Calculated properties

formula & symmetry & system & lab value & theory & result \\
\hline
delta-TiH$_2$ & - & (1 1 1) surface plane, 10.2 Å slab & - & LDA & electronic DOS in a window of about ±0.2 eV centered on the Fermi energy 0.777 states/eV per atom \\
wurtzite InSb & - & (10$\bar{1}$0) surface plane, 12.0 Å slab & InSb (F-43m): electron affinity = 4.59 eV & PW91 & conduction band minimum below the vacuum level 3.8 eV \\
HfTiCSi & Pmn21 & (100) surface, 9.1 Å film & - & r²SCAN & calculated energy band gap 0.0 eV \\
moncheite (PtTe$_2$) & - & (10$\bar{1}$0) surface plane, 10.5 Å slab & - & PBE & electronic DOS in a window of about ±0.2 eV centered on the Fermi energy 0.480 states/eV per atom \\
brucite-type H$_2$FeO$_2$ & - & two-dimensional crystal, 2L & - & r²SCAN+rVV10 & ionization potential 1.2 eV \\
γ′-Cu$_3$Al & - & (1 0 0) surface plane, 8.3 Å slab & - & r²SCAN & surface energy 1.5 J/m2 \\
Nb$_2$AsPO$_{10}$ & P$\bar{4}$m2 & - & - & PBE & B$_0$ 80 GPa \\
Ta2AsP & Imm2 & (010) surface, 5.1 Å film & - & PBEsol & electronic DOS in a window of about ±0.2 eV centered on the Fermi energy 0.823 states/eV per atom \\